Simulation summary

Task: estimate the HSEsol result for La3SbSe3 [P213].
Answer: net moment 0.00 μB/atom

Q: What does r²SCAN give for Th3BC [C2/m]?
A: The net moment is 0.00 μB/atom.

Q: What does PBE give for Ag3AsSe3 [R3c]?
A: The net moment is 0.00 μB/atom.

Task: estimate the PBE result for YAgGe (yttrium silver germanide) [P-62m].
Answer: net moment 0.00 μB/atom

Q: What does HSE06 give for K4HgP2 (potassium mercury phosphide) [R-3m]?
A: The net moment is 0.00 μB/atom.

Task: estimate the r²SCAN+rVV10 result for Ca7Sb3ON [I4mm].
Answer: net moment 0.00 μB/atom

Q: What does PBE give for Sr2MnTaO6 (strontium manganese tantalum oxide) [I4/m]?
A: The net moment is 0.00 μB/atom.

Q: What does r²SCAN give for CaSn2P2 [P-3m1]?
A: The net moment is 0.00 μB/atom.

Q: What does r²SCAN give for BaNiF6 (barium nickel fluoride) [R-3m]?
A: The net moment is 0.00 μB/atom.

Task: estimate the r²SCAN result for Cs2AgGaC6 (cesium silver gallium carbide) [Amm2].
Answer: net moment 0.00 μB/atom

Experimentally, TlCo2S2 (I4/mmm) has a net moment of 0.328 μB/atom (from the saturation magnetisation).
Q: What does PBE give for ThCr2Si2-type TlCo2S2?
A: The net moment is 0.36 μB/atom.

Q: What does r²SCAN give for Cs4CuO3 (cesium copper oxide) [C2/m]?
A: The net moment is 0.00 μB/atom.